Calculated properties

Formula & Space group & System & Theory & est. first 4f-to-5d transition energy of Ce(III) in absorption [eV] \\
\hline
BaSrZnS3 & Pnma & - & PBEsol ΔSCF, scaled to measurement & 3.09 \\
Gd3BiO4Br4 & Amm2 & - & r2SCAN+U ΔSCF, scaled to measurement & 3.35 \\
triclinic Hf$_7$CaO$_{15}$ & P1, #1 & - & r2SCAN+U ΔSCF, scaled to measurement & 2.94 \\
monoclinic NaYPO$_4$F & C2/m, #12 & - & r2SCAN+U ΔSCF, scaled to measurement & 4.00 \\
witherite (BaCO3) & Pnma & - & r2SCAN+U ΔSCF, scaled to measurement & 3.70 \\
perovskite lanthanum scandium oxide & - & - & r2SCAN+U ΔSCF, scaled to measurement & 3.90 \\
β-Sr2SiO4 & P21/c & site: Sr1 & r2SCAN+U ΔSCF, scaled to measurement & 3.61 \\
monoclinic YSeO$_3$F & P2$_1$/c, #14 & - & r2SCAN+U ΔSCF, scaled to measurement & 3.89 \\
monoclinic Ca$_4$NF$_5$ & P2/m, #10 & - & PBEsol ΔSCF, scaled to measurement & 2.84 \\
yavapaiite-type BaGeP$_2$O$_8$ & C2/m, #12 & - & r2SCAN+U ΔSCF, scaled to measurement & 4.09 \\
LHO pyrochlore & - & - & PBEsol ΔSCF, scaled to measurement & 3.50 \\
strontianite (SrCO3) & Pnma & - & PBEsol ΔSCF, scaled to measurement & 3.67 \\
elpasolite LuLiCs$_2$Cl$_6$ & - & - & r2SCAN+U ΔSCF, scaled to measurement & 3.62 \\
triclinic Gd$_4$CaO$_7$ & P$\bar{1}$, #2 & - & PBEsol ΔSCF, scaled to measurement & 2.79 \\